Calculated properties

According to r2SCAN+rVV10, Nb$_5$Mo [C2/m, no. 12] has a magnetic moment per atom of 0.00 μB/atom. At the r2SCAN level, Ca$_3$RhGa$_3$ [C2/m, no. 12] shows a formation energy of -0.61 eV per atom. According to an estimate of Ce³⁺'s light (PBEsol ΔSCF and a learned potential's force constants, scaled to measurement), NaGdSe2 [R-3m] has an estimated Ce³⁺ 5d→4f emission energy of 2.53 eV. According to r2SCAN, the (311) surface of Ti2Ni21B6 [Fm-3m] (no spin) has an E$_{surf}$ of 2.73 J/m2. At the r2SCANh level, Ag$_8$SnGe$_3$Se$_4$S$_8$ [Cm, no. 8] shows a mean atomic volume of 24.0 Å³ per atom. According to PBEsol, Zr$_3$AlC$_2$ MAX phase [P6$_3$/mmc, no. 194] (compare: mixture) has a volume V from the PBE functional revised for solids (PBEsol) of 15.63 Å³ per atom and a PBEsol formation enthalpy ΔH$_f$ at 0 K of -0.803 eV per atom. According to r2SCAN+rVV10, against HSE06's band edges, As on S's site in alacranite (As8S9) [P2/c] has a donor ionisation energy (E$_C$ − E$_D$) of 1.68 eV, an acceptor ionization energy of 1.51 eV and an energy separation between the deepest defect level and the nearest band edge of 0.89 eV. According to r2SCAN+rVV10, BaPb$_{15}$Se$_{16}$ [Im-3m, no. 229] has a bulk modulus of 53 GPa. At the r2SCAN level, Ga$_{16}$RhSn$_7$O$_{32}$ [Cm, no. 8] (remark: the magnetic order is undecided) shows a magnetic moment per atom of 0.02 μB/atom. At the the study of a defect (r2SCAN, against HSE06's band edges) level, an iron atom occupying a gallium lattice site in Ga$_4$As$_3$P [P-43m, no. 215] shows a defect formation energy at mid-gap under the most favorable growth conditions of 1.35 eV. According to r2SCAN, Ba$_3$Sr$_2$Ca$_4$Mg$_3$Si$_6$O$_{24}$ [P3, no. 143] has a bulk modulus of 112 GPa. At the r2SCAN level, a (31-2) slab of Pd$_2$Cu$_5$ [C2/c, no. 15] shows an electron work function of 4.77 eV. At the RPA, on RPBE's structures level, a (111) slab of BeAlB [F-43m, no. 216] (sites: 1) shows a CH$_3$ adsorption energy E$_{ads}$ calculated within the random-phase approximation (RPA) of -0.29 eV. At the HSE06 level, BaHo2Te4 [Pnma] (remark: 4f levels left out) shows a computed E$_g$^dir of 1.35 eV and a computed band gap including spin-orbit coupling of 1.13 eV. At the HSE06 level, InAl$_2$As$_3$ [Cc, no. 9] shows a computed E$_g$^dir of 2.04 eV and a computed band gap including spin-orbit coupling of 1.94 eV. According to the study of adsorption in HSE06+D4 (starting from r2SCAN's structures), the (11-20) surface of ScNi2Ge [P63/mmc] has a ΔE$_{ads}$ of O (HSE06-D4) of -1.835 eV. At the r2SCAN level, a (011) slab of Zr$_5$TiN$_6$ [Cmcm, no. 63] shows an electron work function of 3.63 eV. At the r2SCANh level, RuGa$_{15}$Bi$_8$P$_8$ [P1, no. 1] shows a computed E$_{gap}$ of 0.00 eV. At the a search for surface states (r2SCAN) level, CuAu-I ordered InGaAs2 [P-4m2] (remark: may differ on a face or cut of like energy) shows a computed band gap narrowing due to unoccupied surface states of 0.00 eV, a computed extension of filled surface states into the gap from the valence band edge of 0.00 eV and a computed energy range of the band gap covered by surface states of 0.00 eV. At the r2SCAN level, a (100) slab of Nb$_3$Pd [Pm-3n, no. 223] shows an electron work function of 4.09 eV. At the r2SCAN level, a (11-2) slab of Ti$_4$TaIr [C2/m, no. 12] shows an E$_{surf}$ of 2.19 J/m2. According to r2SCAN, the (10-3) surface of Ta7Nb8C16Bi [P-1] has an electron work function of 3.51 eV. At the r2SCAN level, a dilute Sr impurity in YZr$_5$N$_4$ [C2/m, no. 12] shows an E$_{sol}$(Sr) of 1.96 eV, a Sr solution enthalpy at saturation of 1.96 eV and a volume change per Sr solute atom of 8.4 Å³. According to the Wannier-Mott model (on r2SCAN's masses and permittivity), TlGe$_3$SbTe$_5$ [R3m, no. 160] (remark: by the Wannier-Mott model) has a computed exciton binding energy included in the optical gap of 0.00 eV.